DFT results

Formula, Space group, System, Method, Result, expt.
AgZnSi3AsP4, P1, -, HSE06, calculated direct gap Eg^dir 1.97 eV; calculated Eg^SOC 1.71 eV, -
BaLa2MnSeS4, I4/mcm, -, HSE06, calculated direct gap Eg^dir 2.08 eV, -
Cs2HfGe2O6, R-3m, -, HSE06, calculated direct gap Eg^dir 4.97 eV; calculated Eg^SOC 4.96 eV, -
Li2TiMoO6, R3, -, r2SCANh, calculated direct gap Eg^dir 4.02 eV; calculated Eg^SOC 3.80 eV; density ρ 4.24 g/cm^3; formation energy with respect to competing phases 55 meV atom⁻¹, -
K3MgBiCN2, P3m1, -, HSE06, calculated direct gap Eg^dir 1.14 eV, -
Ba2BiNbO6, C2/m, spin polarisation off, HSE06, calculated direct gap Eg^dir 3.17 eV; density ρ 7.14 g/cm^3, "Ba2BiNbO6 (double perovskite, R-3): smallest direct gap 3.24 eV (film, UV-vis transmission and reflection)"
NbMn2P12, C2/c, -, HSE06, calculated direct gap Eg^dir 1.15 eV, -
Mg2ZnS3, Cmc2_1, -, r2SCAN, calculated direct gap Eg^dir 3.70 eV, -
BeCl2, I4_1/acd, -, HSE06, calculated direct gap Eg^dir 7.65 eV, -
K2Ge2Se3, C2/m, -, HSE06, calculated direct gap Eg^dir 1.18 eV; calculated Eg^SOC 0.84 eV, -
Ag3Be8Ga2AlO14, P-3m1, -, HSE06, calculated direct gap Eg^dir 3.53 eV, -
ZnInGaSnO6, R3, -, HSE06, calculated direct gap Eg^dir 3.31 eV; density ρ 6.93 g/cm^3; formation energy with respect to competing phases 86 meV atom⁻¹, -